{"compound": "KCuTe", "space_group": "#194", "method": "Boltzmann equation in r²SCAN+rVV10", "κL,max/κL,min at 300 K (r2SCAN, BTE)": 3.10, "smallest principal value of the lattice thermal conductivity tensor at 300 K from the Boltzmann transport equation with r²SCAN [W m⁻¹ K⁻¹]": 1.28, "mean phonon Γ/ω (r2SCAN+vdW, 300 K) [%]": 2.1, "Tr(κL)/3 at 300 K from DFT (r2SCAN) and the Boltzmann transport equation [W m⁻¹ K⁻¹]": 3.08}
{"compound": "BaSrCoN₂", "space_group": "#12", "method": "Boltzmann equation in r²SCAN", "remark": "without scattering by spins", "κL,max/κL,min at 300 K (r2SCAN, BTE)": 1.71, "smallest principal value of the lattice thermal conductivity tensor at 300 K from the Boltzmann transport equation with r²SCAN [W m⁻¹ K⁻¹]": 2.73, "Tr(κL)/3 at 300 K from DFT (r2SCAN) and the Boltzmann transport equation [W m⁻¹ K⁻¹]": 3.80}
{"compound": "Y₃InTe₂", "space_group": "#71", "method": "Boltzmann equation in r²SCAN+rVV10", "remark": "without scattering by electrons; metallic, and in good metals electrons carry most of the heat; the lattice part leaves out scattering by electrons, so may be too high", "κL,max/κL,min at 300 K (r2SCAN, BTE)": 1.65, "smallest principal value of the lattice thermal conductivity tensor at 300 K from the Boltzmann transport equation with r²SCAN [W m⁻¹ K⁻¹]": 13.94, "average lattice thermal conductivity at 300 K (r2SCAN+rVV10) [W m⁻¹ K⁻¹]": 16.97}
{"compound": "Hg2CdTe3", "space_group": "Cc", "method": "Boltzmann equation in r²SCAN+rVV10", "remark": "without scattering by electrons", "κL,max/κL,min at 300 K (r2SCAN, BTE)": 1.20, "smallest principal value of the lattice thermal conductivity tensor at 300 K from the Boltzmann transport equation with r²SCAN [W m⁻¹ K⁻¹]": 0.47, "Tr(κL)/3 at 300 K from DFT (r2SCAN) and the Boltzmann transport equation [W m⁻¹ K⁻¹]": 0.53}
{"compound": "Cu2CoSnS4", "space_group": "I-42m", "method": "Boltzmann equation in r²SCAN", "remark": "without scattering by spins", "κL,max/κL,min at 300 K (r2SCAN, BTE)": 1.09, "smallest principal value of the lattice thermal conductivity tensor at 300 K from the Boltzmann transport equation with r²SCAN [W m⁻¹ K⁻¹]": 9.61, "average lattice thermal conductivity at 300 K (r2SCAN) [W m⁻¹ K⁻¹]": 10.22, "measured": "thermal conductivity 4.2 W/(m K) (polycrystal, 97% dense, 298 K, laser flash with Dulong-Petit heat capacity)"}
{"compound": "CuFeCr₄Se₈", "space_group": "#216", "method": "Boltzmann equation in r²SCAN", "remark": "without scattering by electrons or spins", "κL,max/κL,min at 300 K (r2SCAN, BTE)": 1.00, "smallest principal value of the lattice thermal conductivity tensor at 300 K from the Boltzmann transport equation with r²SCAN [W m⁻¹ K⁻¹]": 10.00, "average lattice thermal conductivity at 300 K (r2SCAN) [W m⁻¹ K⁻¹]": 10.0}
{"compound": "Ag₂InGaO₄", "space_group": "#164", "method": "Boltzmann equation in r²SCAN", "κL,max/κL,min at 300 K (r2SCAN, BTE)": 1.56, "smallest principal value of the lattice thermal conductivity tensor at 300 K from the Boltzmann transport equation with r²SCAN [W m⁻¹ K⁻¹]": 11.34, "mode-averaged phonon linewidth normalized by frequency at 300 K with the r2SCAN meta-GGA [%]": 2.4, "Tr(κL)/3 at 300 K from DFT (r2SCAN) and the Boltzmann transport equation [W m⁻¹ K⁻¹]": 13.45}
{"compound": "LiMn₃Br₈", "space_group": "#166", "method": "Boltzmann equation in r²SCAN+rVV10", "remark": "without scattering by electrons or spins; metallic, and in good metals electrons carry most of the heat; the lattice part leaves out scattering by electrons, so may be too high", "κL,max/κL,min at 300 K (r2SCAN, BTE)": 3.35, "smallest principal value of the lattice thermal conductivity tensor at 300 K from the Boltzmann transport equation with r²SCAN [W m⁻¹ K⁻¹]": 0.48, "Tr(κL)/3 at 300 K from DFT (r2SCAN) and the Boltzmann transport equation [W m⁻¹ K⁻¹]": 1.24}
{"compound": "Mg₄CdS₅", "space_group": "#119", "method": "Boltzmann equation in r²SCAN", "κL,max/κL,min at 300 K (r2SCAN, BTE)": 2.53, "smallest principal value of the lattice thermal conductivity tensor at 300 K from the Boltzmann transport equation with r²SCAN [W m⁻¹ K⁻¹]": 5.95, "mode-averaged phonon linewidth normalized by frequency at 300 K with the r2SCAN meta-GGA [%]": 0.9, "Tr(κL)/3 at 300 K from DFT (r2SCAN) and the Boltzmann transport equation [W m⁻¹ K⁻¹]": 12.03}
{"compound": "HgGaSbTe", "space_group": "R3m", "method": "Boltzmann equation in r²SCAN", "remark": "without scattering by electrons", "κL,max/κL,min at 300 K (r2SCAN, BTE)": 1.66, "smallest principal value of the lattice thermal conductivity tensor at 300 K from the Boltzmann transport equation with r²SCAN [W m⁻¹ K⁻¹]": 1.44, "average lattice thermal conductivity at 300 K (r2SCAN) [W m⁻¹ K⁻¹]": 2.07}
{"compound": "perovskite gadolinium scandate", "method": "Boltzmann equation in r²SCAN", "remark": "without scattering by spins", "κL,max/κL,min at 300 K (r2SCAN, BTE)": 1.17, "smallest principal value of the lattice thermal conductivity tensor at 300 K from the Boltzmann transport equation with r²SCAN [W m⁻¹ K⁻¹]": 3.78, "average lattice thermal conductivity at 300 K (r2SCAN) [W m⁻¹ K⁻¹]": 4.11, "measured": "thermal conductivity 3.5 W/(m K) (350 K, 3-omega)"}
{"compound": "NiTeO₄", "space_group": "#14", "method": "Boltzmann equation in r²SCAN", "remark": "without scattering by spins", "κL,max/κL,min at 300 K (r2SCAN, BTE)": 1.62, "smallest principal value of the lattice thermal conductivity tensor at 300 K from the Boltzmann transport equation with r²SCAN [W m⁻¹ K⁻¹]": 15.61, "Tr(κL)/3 at 300 K from DFT (r2SCAN) and the Boltzmann transport equation [W m⁻¹ K⁻¹]": 19.04}
{"compound": "chalcopyrite cadmium tin phosphide", "space_group": "#122", "method": "Boltzmann equation in r²SCAN+rVV10", "κL,max/κL,min at 300 K (r2SCAN, BTE)": 1.02, "smallest principal value of the lattice thermal conductivity tensor at 300 K from the Boltzmann transport equation with r²SCAN [W m⁻¹ K⁻¹]": 16.73, "mean phonon Γ/ω (r2SCAN+vdW, 300 K) [%]": 0.5, "Tr(κL)/3 at 300 K from DFT (r2SCAN) and the Boltzmann transport equation [W m⁻¹ K⁻¹]": 16.83, "measured": "thermal conductivity 14 W/(m K) (chalcopyrite, 300 K)"}
{"compound": "Ag₂ZnGeTe₄", "space_group": "#82", "method": "Boltzmann equation in r²SCAN+rVV10", "κL,max/κL,min at 300 K (r2SCAN, BTE)": 1.05, "smallest principal value of the lattice thermal conductivity tensor at 300 K from the Boltzmann transport equation with r²SCAN [W m⁻¹ K⁻¹]": 1.15, "mean phonon Γ/ω (r2SCAN+vdW, 300 K) [%]": 4.0, "Tr(κL)/3 at 300 K from DFT (r2SCAN) and the Boltzmann transport equation [W m⁻¹ K⁻¹]": 1.19}
{"compound": "MgHg₂Te₃", "space_group": "#9", "method": "Boltzmann equation in r²SCAN", "κL,max/κL,min at 300 K (r2SCAN, BTE)": 1.35, "smallest principal value of the lattice thermal conductivity tensor at 300 K calculated with the r²SCAN functional [W m⁻¹ K⁻¹]": 0.463, "average relative linewidth ⟨Γ/ω⟩ at 300 K from the r2SCAN phonon Boltzmann equation [%]": 6.91, "Tr(κL)/3 at 300 K from DFT (r2SCAN) and the Boltzmann transport equation [W m⁻¹ K⁻¹]": 0.55}
{"compound": "BiRhTe", "space_group": "#198", "method": "Boltzmann equation in r²SCAN+rVV10", "κL,max/κL,min at 300 K (r2SCAN, BTE)": 1.00, "smallest principal value of the lattice thermal conductivity tensor at 300 K from the Boltzmann transport equation with r²SCAN [W m⁻¹ K⁻¹]": 10.92, "mean phonon Γ/ω (r2SCAN+vdW, 300 K) [%]": 0.4, "Tr(κL)/3 at 300 K from DFT (r2SCAN) and the Boltzmann transport equation [W m⁻¹ K⁻¹]": 10.92}
{"compound": "Sc4GeTe4", "space_group": "C2/m", "method": "Boltzmann equation in r²SCAN", "remark": "without scattering by electrons", "κL,max/κL,min at 300 K (r2SCAN, BTE)": 1.65, "smallest principal value of the lattice thermal conductivity tensor at 300 K from the Boltzmann transport equation with r²SCAN [W m⁻¹ K⁻¹]": 3.79, "Tr(κL)/3 at 300 K from DFT (r2SCAN) and the Boltzmann transport equation [W m⁻¹ K⁻¹]": 4.64, "mean phonon thermal conductivity κph at 300 K and 20 nm grain size calculated with the r2SCAN functional [W m⁻¹ K⁻¹]": 1.63}
{"compound": "AuTh₄Se₃", "space_group": "#139", "method": "Boltzmann equation in r²SCAN+rVV10", "remark": "without scattering by electrons; metallic, and in good metals electrons carry most of the heat; the lattice part leaves out scattering by electrons, so may be too high", "κL,max/κL,min at 300 K (r2SCAN, BTE)": 1.42, "smallest principal value of the lattice thermal conductivity tensor at 300 K from the Boltzmann transport equation with r²SCAN [W m⁻¹ K⁻¹]": 20.35, "Tr(κL)/3 at 300 K from DFT (r2SCAN) and the Boltzmann transport equation [W m⁻¹ K⁻¹]": 26.08}
{"compound": "CdBe₄Te₅", "space_group": "#119", "method": "Boltzmann equation in r²SCAN", "κL,max/κL,min at 300 K (r2SCAN, BTE)": 2.61, "smallest principal value of the lattice thermal conductivity tensor at 300 K from the Boltzmann transport equation with r²SCAN [W m⁻¹ K⁻¹]": 5.32, "mode-averaged phonon linewidth normalized by frequency at 300 K with the r2SCAN meta-GGA [%]": 0.7, "Tr(κL)/3 at 300 K from DFT (r2SCAN) and the Boltzmann transport equation [W m⁻¹ K⁻¹]": 11.03}
{"compound": "CdWN2", "space_group": "P63/mmc", "method": "Boltzmann equation in r²SCAN", "remark": "without scattering by electrons; metallic, and in good metals electrons carry most of the heat; the lattice part leaves out scattering by electrons, so may be too high", "κL,max/κL,min at 300 K (r2SCAN, BTE)": 7.50, "smallest principal value of the lattice thermal conductivity tensor at 300 K from the Boltzmann transport equation with r²SCAN [W m⁻¹ K⁻¹]": 3.15, "Tr(κL)/3 at 300 K from DFT (r2SCAN) and the Boltzmann transport equation [W m⁻¹ K⁻¹]": 16.78, "mean phonon thermal conductivity κph at 300 K and 50 nm grain size calculated with the r2SCAN functional [W m⁻¹ K⁻¹]": 10.9}
{"compound": "ZrVF₆", "space_group": "#225", "method": "Boltzmann equation in r²SCAN", "remark": "without scattering by spins", "κL,max/κL,min at 300 K (r2SCAN, BTE)": 1.00, "smallest principal value of the lattice thermal conductivity tensor at 300 K from the Boltzmann transport equation with r²SCAN [W m⁻¹ K⁻¹]": 3.76, "average lattice thermal conductivity at 300 K (r2SCAN) [W m⁻¹ K⁻¹]": 3.76}
{"compound": "CsYCdSe₃", "space_group": "#63", "method": "Boltzmann equation in r²SCAN+rVV10", "κL,max/κL,min at 300 K (r2SCAN, BTE)": 3.04, "smallest principal value of the lattice thermal conductivity tensor at 300 K from the Boltzmann transport equation with r²SCAN [W m⁻¹ K⁻¹]": 0.69, "mean phonon Γ/ω (r2SCAN+vdW, 300 K) [%]": 2.0, "Tr(κL)/3 at 300 K from DFT (r2SCAN) and the Boltzmann transport equation [W m⁻¹ K⁻¹]": 1.41}
{"compound": "Hf3CuN", "space_group": "Cmcm", "method": "Boltzmann equation in r²SCAN", "remark": "without scattering by electrons; metallic, and in good metals electrons carry most of the heat; the lattice part leaves out scattering by electrons, so may be too high", "κL,max/κL,min at 300 K (r2SCAN, BTE)": 1.82, "smallest principal value of the lattice thermal conductivity tensor at 300 K from the Boltzmann transport equation with r²SCAN [W m⁻¹ K⁻¹]": 6.28, "Tr(κL)/3 at 300 K from DFT (r2SCAN) and the Boltzmann transport equation [W m⁻¹ K⁻¹]": 9.55, "mean phonon thermal conductivity κph at 300 K and 20 nm grain size calculated with the r2SCAN functional [W m⁻¹ K⁻¹]": 3.48}
{"compound": "Ho3ScO6", "space_group": "R-3", "method": "Boltzmann equation in r²SCAN", "κL,max/κL,min at 300 K (r2SCAN, BTE)": 1.14, "smallest principal value of the lattice thermal conductivity tensor at 300 K from the Boltzmann transport equation with r²SCAN [W m⁻¹ K⁻¹]": 11.35, "mode-averaged phonon linewidth normalized by frequency at 300 K with the r2SCAN meta-GGA [%]": 1.5, "Tr(κL)/3 at 300 K from DFT (r2SCAN) and the Boltzmann transport equation [W m⁻¹ K⁻¹]": 12.41}